How well do first-principles methods describe PbF4 (I4/mmm)?

Formation energy: calculated: r2SCAN+rVV10 -2.073 eV/atom; optB86b-vdW -1.903 eV/atom; r2SCANh -2.046 eV/atom; HSE06 hybrid DFT -1.891 eV/atom; DFT (PBE) -1.827 eV/atom; r2SCAN meta-GGA -2.038 eV/atom | measured: -930 kJ/mol, or -1.93 eV/atom (formation enthalpy, 298 K); -225.1 kcal/mol, or -1.952 eV/atom (formation enthalpy, single crystal, 298 K); -930.7 kJ/mol, or -1.929 eV/atom (formation enthalpy, 298 K); -222.3 kcal/mol, or -1.928 eV/atom (formation enthalpy, single crystal, 298 K)
Cohesive energy: calculated: AFQMC on cohesion (with the RPA's size correction) 3.37 eV/atom; DFT (PBE) 3.35 eV/atom; r2SCAN+rVV10 3.4 eV/atom; r2SCAN meta-GGA 3.31 eV/atom | measured: 3.02 eV per atom (heats of formation)
Lattice constant a: calculated: rev-vdW-DF2 4.334 Å; PBE+D3(BJ) 4.346 Å; r2SCAN+D3(BJ) 4.285 Å | measured: 4.247 Å; 4.254 Å (powder, Guinier-de Wolff X-ray diffraction)